First-principles data

Pt2HfSe5Te [#8] by rev-vdW-DF2 (remark: doubtful: the gap is so narrow that the bands may be inverted) => electron effective mass m* 0.66 m_0
Rh4Ta4As3P [#6] by WC => D(E) averaged from about 0.4 eV below to about 0.4 eV above EF 0.568 states/eV per atom
As2Se3 [#12] by HSE06+D3 => calculated band gap 1.04 eV; vs experimental value: As2Se3 (amorphous): optical gap 1.76 eV (Tauc plot)
Ru7Ir [#225] by MS-B86bl => D(E) averaged from about 0.2 eV below to about 0.2 eV above EF 0.958 states/eV per atom
CH3N3O2S [#2] by HSE06+D3 => average volume per atom 11.4 Å³/atom; vs experimental value: volume 11.45 Å³/atom (120 K, diffraction)
SnCdSTe [#160] by PBEsol => ρ 6.460 g/cc, average nearest-neighbour interatomic distance 2.838 Å, a-axis length 8.319 Å, length of lattice vector c 20.11 Å
C10H4Cl2N4Te4 [P21/c] by HSE06+D3 => ρ 3.217 g/cc, average nearest-neighbour interatomic distance 1.393 Å, a-axis length 4.571 Å, b-axis length 24.82 Å, length of lattice vector c 8.104 Å, cell angle beta (conventional cell) 121.3 degrees
Pb4H6Cl10Si4 [#2] by rVV10 => B0 9 GPa
InNiCoSb [#51], +3% biaxial strain parallel to (100), zero out-of-plane strain by PBEsol => calculated band gap 0.00 eV
Y2NiZn [P21/m], +1.6% uniaxial strain along [001], other dimensions held by PBEsol => D(E) averaged from about 0.2 eV below to about 0.2 eV above EF 0.867 states/eV per atom, elastic strain energy 1.020 meV atom⁻¹, axial stress under uniaxial loading (tensile positive) 1.127 GPa
Zr5SSe9 [#156], external pressure of 3 GPa by HSE06+D3 => a-axis length 3.705 Å, length of lattice vector c 29.52 Å, ρ 5.673 g/cc, average nearest-neighbour interatomic distance 2.645 Å, shortest Se–neighbor distance in the first coordination shell 2.659 Å, longest Se bond length in the first coordination shell 2.673 Å
GeMn3NiO7 [#173] by r2SCAN => net magnetization 1.25 μ_B/atom
IrGe [#14], with the lattice vectors of IrSi by PBEsol => D(E) averaged from about 0.2 eV below to about 0.2 eV above EF 0.132 states/eV per atom
TaRuFeIn [F-43m] by PBEsol => C44 116.9 GPa, ν (Hill average) 0.296, polycrystalline P-wave velocity 5.452 km s⁻¹, isotropic aggregate VS 2.933 km s⁻¹, θD^el 396.9 K
half-Heusler NiTiGe by r2SCAN => formation energy from the elements -0.75 eV/atom
PdAgCsSe2 [#44] by PBEsol => formation energy from the elements -0.34 eV/atom